## monazite-(Nd) (neodymium phosphate)
rVV10 results
bulk modulus: 121 GPa
lab value: bulk modulus = 127 GPa (polycrystal)

## matlockite-type lead fluorobromide
r2SCAN results
bulk modulus: 38 GPa